Computed values

We ran r2SCAN+rVV10 on Br₃I₄Nb₃Se (space group P3m1, #156) and found that its mean electron effective mass is 2.50 electron masses.

When Co₈LiO₁₆ (space group P1, #1) is calculated with r2SCAN+U, the magnetisation is 0.045 T.

When Ag₂SiTe₃ (space group P2₁/c, #14) is calculated with DFT-HSE06, the computed least direct gap is 1.35 eV, the computed band gap with spin-orbit coupling is 1.02 eV and the computed least direct gap with spin-orbit coupling is 1.33 eV.

We ran r2SCAN+rVV10 on Cs₃LaPu₂Se₆ (space group C2/m, #12) and found that its energy above hull is 3 meV/atom, its cohesive energy is 4.43 eV/atom and its density is 6.03 g/cm³.

We ran r2SCAN+rVV10 on AsGe₂S₂ (space group C2/m, #12) and found that its plasma frequency is 2.45 eV, its rms Fermi velocity is 5.50 ×10⁵ m/s, its resistivity times mean free path is 45.6 ×10⁻¹⁶ Ω m², its lowest plasma frequency is 0.45 eV, its highest plasma frequency is 3.35 eV and its resistivity times mean free path along best axis is 24.8 ×10⁻¹⁶ Ω m².

When BaGeSe3 (space group Cmce) is calculated with r2SCAN+rVV10, the quadrupole coupling size (Ge) is 32.4 MHz and the highest NQR line (Ge) is 5.37 MHz.

When Bi₂O₄Zn (space group P4₂/mbc, #135) is calculated with DFT-r2SCAN, the energy above hull is 49 meV/atom, the cohesive energy is 3.82 eV/atom, the density is 8.03 g/cm³ and the formation energy with spin-orbit coupling is -1.230 eV/atom.

We ran r2SCAN+rVV10 on Ca₄Cl₁₂Na₃Rb (space group Im3̄, #204) and found that its distance to the next valence band is 0.00 eV.

We ran DFT-r2SCAN on AgMgPd (space group Cm, #8) and found that its unscreened plasma energy of free electrons is 6.52 eV, its least unscreened plasma energy over polarisations is 5.12 eV, its plasmonic quality −ε1/ε2 at 633 nm is 0.94, its sunlight absorbed by an opaque piece is 28 %, its daylight through a 10 nm film is 38 % and its width of hyperbolic range is 0.00 eV.

When CrOF (space group P21/m) is calculated with DFT-HSE06, the computed band gap is 3.5 eV.

We ran r2SCAN+rVV10 on C₆H₆AgBF₄N₄ (space group Pc, #7) and found that its electrons per atom (filled shells, Ag 4d) is 9.8, its band centre from the valence band top (filled shells, Ag 4d) is -2.22 eV, its electrons per atom (filled shells, B 2p) is 0.8, its band centre from the valence band top (filled shells, B 2p) is -7.47 eV, its electrons per atom (filled shells, C 2p) is 2.8 and its band centre from the valence band top (filled shells, C 2p) is -5.61 eV.

When IrBe5 (space group F-43m) is calculated with DFT-r2SCAN, the reflectance (450 nm) is 34 %, the reflectance (550 nm) is 29 %, the reflectance (633 nm) is 17 % and the reflectance (650 nm) is 33 %.

When Ga₃La₄Mg (space group P4/mmm, #123) is calculated with DFT-r2SCAN, the mean Bader basin volume (La) is 26.3 Å³, the mean Bader basin volume (Mg) is 23.1 Å³ and the mean Bader basin volume (Ga) is 31.2 Å³.

When Ir₂Sc₃Zn₃ (space group P6̄2m, #189) is calculated with DFT-r2SCAN, the states at Fermi level with spin-orbit coupling is 0.75 per eV per atom and the cohesive energy with spin-orbit coupling is 4.26 eV/atom.

We ran DFT-r2SCAN on Ta4WGeB2 (space group I4/mcm) and found that its mean Bader charge (Ta) is 1.02 e, its mean Bader charge (W) is 0.02 e, its mean Bader charge (Ge) is -1.42 e and its mean Bader charge (B) is -1.33 e.

We ran DFT-r2SCAN on TlCuPSe3 (space group P21/c) and found that its volume is 26 Å³ per atom. In the lab, it shows a volume of 24.70 Å³/atom (175 K, diffraction).

We ran r2SCAN+U on Ca₂MoO₆Sc (space group P2₁/c, #14) and found that its mean Bader charge (Ca) is 1.60 e, its mean Bader charge (Sc) is 2.09 e, its mean Bader charge (Mo) is 2.66 e and its mean Bader charge (O) is -1.33 e.

We ran r2SCAN+rVV10 on K2MgHf2Se6 (space group C2/m) and found that its field gradient Vzz (K) is -1.84 ×10²¹ V/m², its field gradient's asymmetry (K) is 0.08, its quadrupole coupling size (K) is 2.68 MHz, its highest NQR line (K) is 1.34 MHz, its field gradient Vzz (Mg) is -0.137 ×10²¹ V/m² and its field gradient's asymmetry (Mg) is 0.32.

When Chevrel phase InMo₆S₈ is calculated with DFT-r2SCAN, the unscreened plasma energy of free electrons is 1.66 eV, the least unscreened plasma energy over polarisations is 1.46 eV, the lowest plasmon is 21.98 eV, the sunlight absorbed by an opaque piece is 57 %, the daylight through a 10 nm film is 32 % and the width of hyperbolic range is 0.00 eV.

When RbPbSb (space group P63mc) is calculated with r2SCAN+rVV10, the field gradient Vzz (Rb) is -1.89 ×10²¹ V/m², the field gradient's asymmetry (Rb) is 0.00, the quadrupole coupling size (Rb) is 6.09 MHz, the highest NQR line (Rb) is 3.04 MHz, the field gradient Vzz (Pb) is -19.3 ×10²¹ V/m² and the field gradient's asymmetry (Pb) is 0.00.

We ran DFT-r2SCAN on Ca₂PtZn (space group P4/mmm, #123) and found that its nearest neighbours (Ca–Pt) is 3.01 Å and its nearest neighbours (Ca–Zn) is 3.14 Å.

When Nb₉O₂₅P (space group I4̄, #82) is calculated with DFT-HSE06, the computed least direct gap is 3.88 eV and the computed band gap with spin-orbit coupling is 3.69 eV.

We ran r2SCAN+SOC on zinc uranate (ZnUO₄) (space group Cmmm, #65) and found that its valence spin splitting is 0.00 meV, its valence spin splitting coefficient α is 0.00 eV Å, its conduction spin splitting is 0.00 meV and its conduction spin splitting coefficient α is 0.00 eV Å.

When RbS₄TlW (space group P2₁/m, #11) is calculated with r2SCAN+rVV10, the electrons per atom (filled shells, Rb 4p) is 6.0, the band centre from the valence band top (filled shells, Rb 4p) is -9.65 eV, the electrons per atom (filled shells, Tl 6s) is 1.9, the band centre from the valence band top (filled shells, Tl 6s) is -3.63 eV, the electrons per atom (filled shells, Tl 6p) is 0.8 and the electrons per atom (filled shells, W 5d) is 4.6.